formula & space group & case & theory & remark & result & measured \\
\hline
SiO$_2$ & P1 & +1% biaxial strain in the (001) plane, other dimensions held & LDA & - & electron effective mass 1.69 m_e & SiO2 (amorphous): electron mass = 0.5 m_e (film, tunnelling effective mass, thermally grown thin oxide, Fowler-Nordheim tunnelling) \\
PbBr$_4$ & P$\bar{4}$3m & - & LDA & - & calculated band gap 0.00 eV & - \\
TaWMo2As4 & Pmm2 & - & vdW-DF-cx & doubtful: it includes the strain energy of another functional's geometry & formation energy -0.15 eV/atom & - \\
Cd2SeTe & P3m1 & +3% biaxial strain in the (0001) plane & PBE+D3 & - & lowest optical phonon at the zone centre (negative if imaginary) 24.90 cm⁻¹ & - \\
cubic CsCdCl3 & Pm-3m & - & PBE & - & Poisson's ratio (Hill average) 0.297; longitudinal speed of sound in a polycrystal 3.555 km/s; transverse speed of sound in a polycrystal 1.909 km/s; elastic Debye temperature 204.2 K & - \\
Ru$_3$NiSi$_4$ & Pm & -2.4% biaxial strain in the (100) plane & PBEsol & - & longest distance from Ru to its first shell of neighbours 2.457 Å; strain normal to the (100) plane 2.128 % & - \\
Zr$_4$GeSb$_7$ & Pm & - & LAK & - & calculated band gap 0.00 eV & - \\
Li2Mg3As2S & P4/mmm & - & PBE & - & density 3.075 g/cm³; mean distance to the nearest neighbour 2.615 Å; lattice constant a 3.860 Å; lattice constant c 9.739 Å; mean distance from the S site to its 6 nearest neighbours 2.636 Å & - \\
Co$_2$B & I4/mcm & - & PBE & - & magnetic moment 0.57 μB/atom & saturation moment per atom = 0.507 μB (Al2Cu type, bulk magnetic measurements) \\
SnTe & P63/mmc & - & PW91 & doubtful: it includes the strain energy of another functional's geometry & energy relative to the Cmcm structure 11.83 meV/atom & - \\
Co & Fm-3m & - & EAM (force field) & - & longitudinal speed of sound in a polycrystal 5.391 km/s; transverse speed of sound in a polycrystal 2.609 km/s; elastic Debye temperature 390.4 K & Debye temperature = 410 K (cubic); Co (P63/mmc): longitudinal speed of sound = 5.732 km/s, transverse speed of sound = 3.04 km/s (polycrystal) \\
In3P2As & Pmm2 & - & r2SCAN & - & longest distance from As to its first shell of neighbours 2.632 Å & - \\
MgHg$_3$ & Pm$\bar{3}$m & - & r²SCAN+rVV10 & - & density of states within about 0.2 eV of the Fermi level 0.338 states/eV per atom; mean Fermi velocity 11.68 10⁵ m/s & - \\
SnGe3Si8 & P3m1 & +1% uniaxial strain along [0001] & SevenNet-l3i5 (machine-learned potential) & - & energy relative to the unstrained cell 0.792 meV/atom; uniaxial stress, positive in tension 1.131 GPa & - \\
alpha-cristobalite GeO$_2$ & - & - & PBEsol & without LO-TO splitting & highest zone-center phonon 908 cm-1 & GeO2 (rutile-type, P42/mnm): highest zone-centre phonon = 873 cm⁻¹ (300 K, micro-Raman spectroscopy) \\
Cd$_2$Zn$_4$S$_3$Te$_3$ & Cm & +3% biaxial strain in the (001) plane & PBE & - & hole mass (harmonic mean over directions) 0.203 m_e; energy relative to the unstrained cell 10.12 meV/atom; mean in-plane stress, positive in tension 1.993 GPa & - \\
NiHgPb$_4$ & I422 & - & PBE & - & density 11.50 g/cm³; mean distance to the nearest neighbour 3.026 Å; lattice constant a 7.524 Å; lattice constant c 5.550 Å; mean distance from the Ni site to its 10 nearest neighbours 3.076 Å & - \\
rutile TiO$_2$ & P4$_2$/mnm & - & PET-OMat-S (machine-learned potential) & - & volume 10.7 Å³/atom & volume = 10.40 Å³/atom (diffraction) \\
Li$_4$GaBSb$_2$ & R$\bar{3}$m & - & PBEsol & - & density of states within about 0.4 eV of the Fermi level 0.213 states/eV per atom & - \\
Sr$_2$PbSnO$_6$ & C2/m & +4.5% biaxial strain in the (001) plane, other dimensions held & CHGNet 0.3.0+D3(BJ) (machine-learned potential) & - & energy relative to the unstrained cell 38.47 meV/atom; mean in-plane stress, positive in tension 8.690 GPa & - \\
FeCo$_3$Ni$_2$ & P3m1 & on the lattice of FeCo3Pd2 & PBEsol & - & magnetic moment 1.53 μB/atom & - \\
Mn$_2$NiGaN & P4/mmm & - & PBEsol & - & lattice constant a 3.713 Å; lattice constant c 3.827 Å; density 7.940 g/cm³; mean distance to the nearest neighbour 2.022 Å; shortest distance from N to its first shell of neighbours 1.857 Å; longest distance from N to its first shell of neighbours 1.913 Å & - \\
NaO & P-62m & - & PET-OMat-S (machine-learned potential) & - & volume 12.8 Å³/atom & volume = 12.48 Å³/atom (diffraction) \\
ZrPtS$_4$ & P2/m & -4.5% uniaxial strain along [010] & PBE+D3(BJ) & - & energy relative to the unstrained cell 19.79 meV/atom; uniaxial stress, positive in tension -7.116 GPa & - \\
Fe$_7$Co & P$\bar{6}$m2 & - & MACE-MPA-0 (machine-learned potential) & - & formation energy 0.13 eV/atom & - \\
Ta$_6$CN$_2$ & P$\bar{3}$1m & P-31m order with 33% unlike pairs & PBE & - & volume 13.6 Å³/atom & - \\
rock-salt ZrN & Fm$\bar{3}$m & - & revPBE & - & formation energy -1.61 eV/atom & formation enthalpy = -87 kcal/mol (298 K) \\
half-Heusler DyNiSb & - & - & LDA & - & volume 19.9 Å³/atom & volume = 20.92 Å³/atom (diffraction) \\
NaFe2As2 & I4/mmm & - & LDA & doubtful: it includes the strain energy of another functional's geometry & formation energy -0.18 eV/atom & - \\
AlInMnNi & P4/mmm & +3% biaxial strain in the (001) plane, other dimensions held & LDA & - & magnetic moment 0.60 μB/atom & - \\
BaSrTi$_2$O$_6$ & Fm$\bar{3}$m & - & PBE & - & volume 12.7 Å³/atom & - \\
Ta$_3$Se$_4$ & C2/m & - & PBE & - & density of states within about 0.2 eV of the Fermi level 0.488 states/eV per atom & - \\